DFT results

crystal  space group  system  lab value  functional  remark  result
Al31ScN32  P-43m  -  -  r2SCAN  -  mass density 3.27 g/cc; formation energy ΔE_cp relative to the most competing phases 46 meV per atom; cohesive energy (E_coh) 5.80 eV atom⁻¹
MoNi4Mg14LiO20  P2_1/m  -  -  r2SCAN+U  -  largest atomic magnetic moment 1.70 μ_B; μ_0M_s 0.00 T; energetic preference for ferromagnetism over the lowest-lying alternative ordering -89 meV per magnetic atom
claudetite (diarsenic trioxide)  P2_1/c  -  volume 15.41 Å³/atom (diffraction)  r2SCAN+D4  -  mean atomic volume 15.5 Å3/atom
GaIn2Te3  P-3m1  -  -  HSE06  -  calculated band gap 0.85 eV
Sn3MnO8  P2/c  -  -  r2SCAN+rVV10  -  mean atomic volume 11.0 Å3/atom
ScRbTe2  R-3m  elements: metals  -  r2SCAN+rVV10  another defect is cheaper  minimum swap energy ΔE_swap over pairs of unlike atoms 4.28 eV
Cu3PSe3S  Pmn2_1  -  -  r2SCAN  -  G 33 GPa; E-modulus 87 GPa
PdY3  Pnma  (031) slab  -  r2SCAN  -  workfunction 3.34 eV
BeLi2O2  Ibam  -  -  r2SCAN  -  G 78 GPa; E-modulus 191 GPa
ZrBeN2  P3m1  -  -  r2SCAN  -  calculated band gap 2.32 eV
Ti15Zn17N32  P1  (100) slab  -  r2SCAN  -  E_surf 1.50 J m-2
half-Heusler HfRhAs  F-43m  -  -  r2SCAN  -  mass density 10.77 g/cc; formation energy ΔE_cp relative to the most competing phases -93 meV per atom; cohesive energy (E_coh) 5.99 eV atom⁻¹
BeHgTe2  I-42d  -  -  r2SCAN  -  mean atomic volume 28.2 Å3/atom
PdK2SiTe4  I4/mcm  -  -  r2SCAN+rVV10  -  mass density 4.79 g/cc; formation energy ΔE_cp relative to the most competing phases 21 meV per atom; cohesive energy (E_coh) 3.32 eV atom⁻¹
Fe7Mn2Si3  Cmcm  -  -  r2SCAN  -  mean atomic volume 11.7 Å3/atom
Mn8Ca3SrO16  Pm  -  -  HSEsol  -  calculated band gap 3.10 eV